DFT results

crystal	space group	theory	shear modulus μ [GPa]	Young's modulus E [GPa]	Poisson's ratio σ	calculated density [g/cm³]	B [GPa]	universal elastic anisotropy (A_U)	lab value
As2PdS3Sc6	C2/m	DFT (r2SCAN)	53.5	135	0.26	4.52	95.7	0.68	-
CrF6In	C2/m	r2SCAN+U+rVV10	30.6	78.1	0.28	4.65	40.7	11	-
La2NiS	Cmcm	DFT (r2SCAN)	22.8	60.6	0.33	6.17	53.7	2.6	-
Al2Lu4O9	P21/c	DFT (r2SCAN)	75.8	195	0.29	7.70	151	0.05	-
y-O7Si2Y2	-	DFT (r2SCAN)	63.1	160	0.27	4.06	114	0.76	O7Si2Y2 (C2/m): shear modulus 65 GPa, Poisson's ratio 0.32; O7Si2Y2 (beta (type C), C2/m): Young's modulus 188 GPa (ceramic, 300 K, nanoindentation); O7Si2Y2 (phase not stated): density 4.06 g/cm³; O7Si2Y2 (γ, P21/c): bulk modulus 112 GPa (ceramic)
Au4InP10	R3m	DFT (r2SCAN)	43.4	113	0.30	6.92	92.4	0.76	-
Al2Au2Zn	Pmmn	DFT (r2SCAN)	37.8	102	0.35	9.91	117	1.1	-
CGaMnV	P-3m1	DFT (r2SCAN)	115	283	0.23	6.75	174	0.06	-
AgTh2	I4/mcm	DFT (r2SCAN)	25.3	68.1	0.35	11.3	74.4	0.18	-
Ba2RuO5	I4mm	DFT (r2SCAN)	22.2	58.8	0.32	5.43	53.4	0.41	-
As2La6P3Se	C2/m	r2SCAN+rVV10	46.2	115	0.25	5.65	76.5	0.88	-
MoO7TeZn2	P21	DFT (r2SCAN)	25.7	66.0	0.28	4.96	45.3	0.72	density 4.978 g/cm³ (monoclinic, from X-ray cell)
CoCu2Sc3	P4/mmm	DFT (r2SCAN)	50.6	129	0.28	5.38	96.6	0.01	-
C20H22B2N2O14	P-1	r2SCAN+rVV10	9.9	25.9	0.31	1.70	16.8	11	-
perovskite MnO3Sm	-	r2SCAN+U	75.2	196	0.30	7.12	159	0.47	bulk modulus 149 GPa (orthorhombic perovskite, 300 K, synchrotron powder XRD in diamond anvil cell)
ScCo4P2	P42/mnm	DFT (r2SCAN)	103	263	0.27	6.84	190	0.22	-
CsH2O2P	Pnma	DFT (r2SCAN)	3.4	9.2	0.37	2.96	10.6	2.1	-
MgP2Sr2	Cmc21	r2SCAN+rVV10	31.4	77.6	0.23	3.26	48.2	0.34	-
ordered CuInTe0.5S1.5	C2	DFT (r2SCAN)	25.5	67.8	0.33	5.18	65.8	0.93	-
Au(AsF6)2	P-1	r2SCAN+rVV10	8.5	22.5	0.32	4.90	19.4	2.3	-
Ag2GeO6Sc2	C2/m	DFT (r2SCAN)	33.2	89.9	0.35	5.11	90.9	18	-
In2STe2	Imm2	r2SCAN+rVV10	14.1	35.5	0.26	5.25	23.1	1.8	-
Cs4Ga2Se5	P-1	r2SCAN+rVV10	6.8	17.8	0.32	4.54	14.2	3.9	-
NTe3Y3	P21/c	r2SCAN+rVV10	23.8	62.3	0.31	5.60	54.1	0.51	-